According to HSE06+D3, trigonal ordered Sn0.8Ge0.2S0.8Se1.2 [P3m1] (uniaxially strained by +2.4% along [0001]) has a theoretical band gap E_g of 0.60 eV.

According to HSE, orthorhombic Ti2BAs [Cmcm] has a theoretical band gap E_g of 0.00 eV.

At the HSE level, BaMgPF [P4/nmm] shows a theoretical band gap E_g of 2.49 eV.

Experimentally, TiSe2 (1T, normal state (1x1x1), P-3m1) at ambient pressure has a band gap of 0.08 eV (300 K, ARPES). At the HSE06+D3(BJ) level, 1T-TiSe2 (under 0.5 GPa pressure) shows a theoretical band gap E_g of 0.00 eV.

At the mBEEF level, monoclinic BaSn2O3 [C2/c] (under 2 GPa pressure) shows a theoretical band gap E_g of 1.31 eV.

At the HISS level, triclinic C6H4ClP3 [P-1] shows a theoretical band gap E_g of 1.16 eV.

At the HSE level, orthorhombic BeCd3SeTe3 [Amm2] (same cell size and shape as BeZn3SeTe3) shows a theoretical band gap E_g of 2.26 eV.

At the GGA-PBEsol level, orthorhombic Ce2Au2O2TeS [Imma] shows a theoretical band gap E_g of 0.00 eV.

At the HSE level, CdSbP [C2] shows a theoretical band gap E_g of 0.77 eV.

According to GGA-PBEsol, tetragonal K3Na2AuO2Te [P-4m2] ((001) in-plane biaxial strain of +2%, no out-of-plane cell relaxation) has a theoretical band gap E_g of 1.59 eV.

According to GGA-PBEsol, orthorhombic NbCr5 [Cmmm] has a theoretical band gap E_g of 0.00 eV.

At the HSE level, CaCuPH [P63mc] shows a theoretical band gap E_g of 0.00 eV.

According to r2SCAN+D3(BJ), tetragonal C2HgN2 [I-42d] (under 6 GPa pressure) has a theoretical band gap E_g of 4.42 eV.

According to HISS, cubic Ba4Pt [Pm-3m] has a theoretical band gap E_g of 0.00 eV.

At the HSE level, tetragonal InBi [P4/nmm] ((110) in-plane biaxial strain of +2.4%, no out-of-plane cell relaxation) shows a theoretical band gap E_g of 0.00 eV.

According to TPSS, cubic Mg2FeH6 [Fm-3m] (shear strain of +6.75% between the [110] and [001] directions) has a theoretical band gap E_g of 2.07 eV.

At the MN12-SX level, C5FeO5 [C2/c] (+2.4% biaxial strain in the (100) plane) shows a theoretical band gap E_g of 4.82 eV.

At the HSE level, orthorhombic CoNi4Pd3 [Cmmm] shows a theoretical band gap E_g of 0.00 eV.

According to rev-vdW-DF2, trigonal ordered Ga0.875Al0.125Te0.125Se0.875 [P3m1] has a theoretical band gap E_g of 0.49 eV.

According to AM05, Cs6AgAuSe2 [P-6m2] has a theoretical band gap E_g of 1.88 eV.

According to HSE, SrLa3Mg4 [P4/mmm] has a theoretical band gap E_g of 0.00 eV.

At the PBE0 level, monoclinic Na6AsPS8 [Pm] shows a theoretical band gap E_g of 4.18 eV.

According to DD-RSH-CAM, monoclinic Rb2InGaAs2O [Cm] (under 2 GPa pressure) has a theoretical band gap E_g of 2.05 eV.

At the AM05 level, orthorhombic LuGe3 [Cmcm] (same cell size and shape as TiGe3) shows a theoretical band gap E_g of 0.00 eV.

At the TPSSh level, triclinic ordered MoOI0.5Cl3.5 [P1] ((100) in-plane biaxial strain of +1.5%, no out-of-plane cell relaxation) shows a theoretical band gap E_g of 1.22 eV.

At the HSE level, tetragonal V8Cr [I4/mmm] (same cell size and shape as Ti8Cr) shows a theoretical band gap E_g of 0.00 eV.

At the PBEsol+DMFT level, tetragonal Sr2RhCdN [P4/mmm] (uniaxially strained by -1% along [001]) shows a theoretical band gap E_g of 0.00 eV.

According to WC, orthorhombic PdGe (-1.2% isotropic strain within the (001) plane) has a theoretical band gap E_g of 0.00 eV.

Experiment gives SrSnO3 (Pnma) an optical gap of 3.88 eV (298 K, direct allowed transition, undoped, UV-visible absorption). According to DFT-LDA, orthorhombic SrSnO3 [Imma] (-2% isotropic strain within the (100) plane) has a theoretical band gap E_g of 2.07 eV.

According to TM, rhombohedral ordered SnSi2.5Ge1.5C2 [R3m] (under 0.5 GPa pressure) has a theoretical band gap E_g of 0.00 eV.

At the rSCAN level, trigonal Al2BN2As [P3m1] (same cell size and shape as Al2BN2P) shows a theoretical band gap E_g of 0.00 eV.

At the r²SCAN level, tetragonal Ba2LaSbO6 [P4/mmm] (same cell size and shape as Ba2TlSbO6) shows a theoretical band gap E_g of 0.00 eV.